DFT results

| crystal | space group | case | functional | remark | result | experiment |
|---|---|---|---|---|---|---|
| ZnMg<sub>7</sub>O<sub>8</sub> | P2/m | - | PBEsol | - | calculated minimum direct band gap 3.749 eV | - |
| Rh2O3(II)-type Ga<sub>2</sub>O<sub>3</sub> | - | - | PET-OMat-S (machine-learned potential) | - | average volume per atom 9.8 Å3/atom | Ga2O3 (C2/m): volume 10.44 Å³/atom (273 K, diffraction) |
| CdAs<sub>2</sub> | I4<sub>1</sub>22 | +3% biaxial strain in (001), no Poisson relaxation | PW91 | - | wavenumber of the lowest-lying optical phonon at the Brillouin zone centre (negative if imaginary) 50.08 1/cm | - |
| TaWN2 | P-6m2 | -2.25% biaxial strain in the (10-10) plane, other dimensions held | PBE | - | density of electronic states g(E) within roughly 0.2 eV on either side of the Fermi level 0.389 states/eV per atom; average Fermi velocity 5.836 10⁵ m/s | - |
| Co<sub>2</sub>Sr<sub>2</sub>O<sub>5</sub> | P4/mmm | FM ordering | LDA+U | - | net spin moment 0.66 μB per atom | - |
| SnSi<sub>4</sub> | Cm | biaxial ε<sub>∥</sub> = -0.5%, (010) plane | PBE | - | average volume per atom 22.9 Å3/atom | - |
| BiLiO<sub>3</sub> | R-3c | - | PBE | - | cell length a 5.452 angstrom; unit-cell edge length c 14.45 angstrom; mass per unit volume 7.066 g/cm3; average nearest-neighbour interatomic distance 1.967 angstrom | - |
| MoHfS<sub>5</sub> | Pm | - | MS2 | doubtful: it includes the strain energy of another functional's geometry | ΔE<sub>f</sub> -0.58 eV per atom | - |
| ZrHf<sub>3</sub>N<sub>4</sub> | C2/m | +3% strain along [010], no Poisson relaxation | PET-OMat-S (machine-learned potential) | - | strain energy per atom 13.12 meV/atom; axial stress under uniaxial loading (tensile positive) 11.48 GPa | - |
| SrBaOSe | P4/mmm | P = 4 GPa | vdW-DF-C09 | - | calculated band gap 1.62 eV | - |
| ZnCdSeTe | P3m1 | - | PBE | - | m<sub>h</sub>* (harmonic average over directions) 0.184 m0 | - |
| WNb | I4<sub>1</sub>/amd | -3% biaxial strain in (110), no Poisson relaxation | PBE | - | DOS at the Fermi level 0.589 states/eV per atom; strain energy per atom 55.57 meV/atom; mean biaxial stress (tension positive) -18.50 GPa | - |